First-principles data

LaYAl2O6 [P4/mmm, No. 123] | r2SCAN+D3(BJ)-ATM | average volume per atom 10 Å^3/atom
Sr2NiTeO6 [I4/m], Ca substituting for Sr, 1 in 6 | DFT (PBEsol) (remark: not the ground state) | length of lattice vector a 5.491 Å | lattice parameter c 8.060 Å | average bond length at the dopant site (8 nearest neighbors) 2.598 Å | per-atom volume change ΔV/V0 -0.972 %
KBiS2 (potassium bismuth sulfide), (11-20) surface slab, with a thickness of about 10 Å | DFT (r2SCAN) | conduction band minimum below the vacuum level 3.0 eV
δ-gallium selenide [P63mc, No. 186], nanosheet, 2L | HSE06@PBE | computed direct gap Eg,dir 2.273 eV; vs observed: GaSe (P63mc): band gap 3.5 eV (film, 1 layer, 77 K, scanning tunnelling spectroscopy)